Compound & Symmetry & Case & Method & Remark & Result & experiment \\
\hline
tetragonal Mo2Zr2CN & I-4m2 & - & DFT (PBEsol) & - & E_form -0.55 eV atom⁻¹ & - \\
L12 Pd3Ti & Pm-3m & - & DFT (PBEsol) & - & volume per atom 14.4 Å^3/atom & volume 13.94 Å³/atom (diffraction) \\
body-centered cubic Na & - & 8 GPa & DFT (PBEsol) & - & C44 12.87 GPa; ν (Hill average) 0.411 & Na (Im-3m) at ambient pressure: C44 4.19 GPa (single crystal, 299 K, low reliability); Na (bcc, Im-3m) at ambient pressure: Poisson's ratio 0.32 (polycrystal, derived from measured elastic moduli) \\
2H-CuYO2 & P63/mmc & - & r²SCANh & - & calculated minimum direct band gap 4.011 eV & - \\
cubic AlRhLi2 & F-43m & - & DFT (PBEsol) & - & volume per atom 13.1 Å^3/atom & volume 13.57 Å³/atom (diffraction) \\
hexagonal Nb2CGa & P63/mmc & constrained to the Nb2CP lattice & BLYP & - & DOS within ~0.2 eV of E_F 0.406 states/eV per atom & - \\
ε-TiH2 & I4/mmm & - & TPSS & doubtful: it includes the strain energy of another functional's geometry & energy difference ΔE with respect to the fluorite structure -2.55 meV/atom & - \\
trigonal Be2CaP2 & P-3m1 & - & DFT (PBE) & - & harmonic mean of the directional hole effective masses 0.269 m_e & - \\